Simulation summary

Formula	Symmetry	Case	measured	Functional	Remark	Result
Bi2InS4I	C2/m	-	-	DD-PBE0	-	calculated widest gap near the Fermi level 2.042 eV; calculated gap between filled and empty levels 2.042 eV
Co5Ni(10-10) slab	P-62m	7.4 Å thick	-	BEEF-vdW	doubtful	spin polarisation near the Fermi level -77.68 %
Hf4RhZn	P4/mmm	titanium atom occupying a hafnium lattice site (Ti_Hf) (13-fold site), 1 out of 16	-	PBEsol	-	density of states within about 0.4 eV of the Fermi level 0.671 states/eV per atom
ZrWSi	-	(001)-oriented slab, film thickness ~8 Å, plane indexed on the ordered lattice	-	MS1	-	calculated band gap 0.0 eV
D024 ZrPd3	-	-	volume 15.74 Å³/atom (diffraction)	r2SCAN+SOC	-	volume 16 Å³/atom
ilmenite-type zinc metastannate	-	manganese atom occupying a tin lattice site (Mn_Sn), 1 out of 8	-	PBEsol	-	net spin moment of the cell 3 μB; largest spin moment on one atom 2.502 μB
LaPdGe2(001) slab	Cmcm	6.6 Å thick	-	r2SCAN+D3(BJ)	-	work function 3.8 eV
Y3RhO7	C2221	-	-	PBEsol	-	density 5.744 g/cm³; mean distance to the nearest neighbour 2.070 Å; lattice constant a 7.361 Å; lattice constant b 10.36 Å; lattice constant c 7.303 Å; mean distance from Rh to its 6 nearest neighbours 1.954 Å
GeBiTe3	P-31m	ultrathin sheet, 2 ML	-	rVV10	-	mean electron mass 0.09 m_e
YNbAsO	P4/nmm	neutral Nb vacancy, 32-atom cell, from the pure elements	-	r2SCAN+rVV10	doubtful	defect formation energy 1.4 eV
KHfO3	C2/c	-	-	PBEsol	-	calculated smallest direct gap 3.507 eV
Ga3Al2PSb4	R3m	(11-20) surface, 8.5 Å film	-	r2SCAN	-	surface energy 0.5 J/m2
Ag4Au5Cu6	R3	-	-	r2SCAN-L	-	energy of formation 0.1 eV/atom
Pt3O4 (platinum(II,IV) oxide)	Pm-3n	-	-	r2SCAN	-	volume 13 Å³/atom
HgPbO3	R-3	neutral hydrogen interstitial (H_i), supercell of 40 atoms	-	HSE06	-	calculated gap between filled and empty levels 0.000 eV
CoGa2	I4/mmm	(100) surface, 4.0 Å film	-	WC	doubtful	density of states within about 0.2 eV of the Fermi level 0.730 states/eV per atom
Fe7Pt	Im-3m	neutral nitrogen interstitial (N_i), supercell of 32 atoms	-	PBEsol	-	density of states within about 0.4 eV of the Fermi level 0.843 states/eV per atom; spin polarisation near the Fermi level -18.41 %; net spin moment of the cell 71.56 μB; largest spin moment on one atom 2.643 μB
MgSc5Ni4(110) slab	P4/mmm	8.9 Å thick	-	PBEsol	-	surface energy 1.3 J/m2
V2Pt(001) slab	Fmmm	5.9 Å thick	-	r2SCAN	doubtful	work function 4.9 eV
Zr5NbC5	C2/m	Hf substituting for Zr (site 1 of 3), 1 in 15	-	r2SCAN	-	substitution energy 0.0 eV
Ga6Al2P4Sb3As	Cm	-	-	r2SCAN	-	mean electron mass 0.17 m_e
Sn2Si3Ge2C	Pm	-	-	N12	-	density of states within about 0.4 eV of the Fermi level 0.156 states/eV per atom; energy of mixing from Sn2Ge5C and Sn2Si5C in the Pm structure -10.64 meV/atom
In3Se2S	C2/m	iodine atom occupying a sulfur lattice site (I_S), 1 out of 6	-	r2SCAN+D3(BJ)	-	substitution energy 1.1 eV
2H-copper aluminum oxide	-	iron atom occupying a copper lattice site (Fe_Cu), 1 out of 8	-	vdW-DF-cx+U+SOC	-	net spin moment of the cell 2.999 μB; largest spin moment on one atom 3.121 μB; largest orbital moment on one atom, in size 1.749 μB